DFT results

| formula | space group | system | method | remark | result | experimental value |
|---|---|---|---|---|---|---|
| SnSi₃O₈ | C2, no. 5 | - | DFT (r2SCAN) | doubtful: it includes the strain energy of another functional's geometry | ΔH_f -2.64 eV atom⁻¹ | - |
| Al₃AsSe₃ | R3m, no. 160 | - | DFT (PBEsol) | - | theoretical density 4.266 g/cm^3; mean nearest-neighbour distance 2.615 Å; cell length a 7.906 Å; unit-cell edge length c 8.474 Å; mean Al-site bond distance (CN = 14) 3.418 Å | - |
| theta-TaN | P-6m2 | +0.8% uniaxial strain along [1-100] | r2SCAN+SOC | - | density of states within about 0.2 eV of the Fermi energy 0.018 states/eV per atom | - |
| SiSn | R3m, no. 160 | -2.25% [112̄0] uniaxial strain, lateral dimensions fixed | DFT (PBE) | - | density of states within about 0.2 eV of the Fermi energy 0.111 states/eV per atom; E_strained − E_unstrained 3.918 meV atom⁻¹; uniaxial stress (tension positive) -2.109 GPa | - |
| HfZr₃N₄ | Pm3̄m, no. 221 | - | DFT (LDA) | - | density of states within about 0.2 eV of the Fermi energy 0.322 states/eV per atom | - |
| L11 CoPt | R-3m | - | SCAN | - | atomic volume 13.0 A^3/atom | CoPt (P4/mmm): volume 13.34 Å³/atom (diffraction) |
| HfW₃Se₈ | P1, no. 1 | - | DFT (PBE) | - | atomic volume 20.5 A^3/atom | - |
| SrCeO₃ | P3m1, no. 156 | - | PBEsol+U | - | atomic volume 15.1 A^3/atom | - |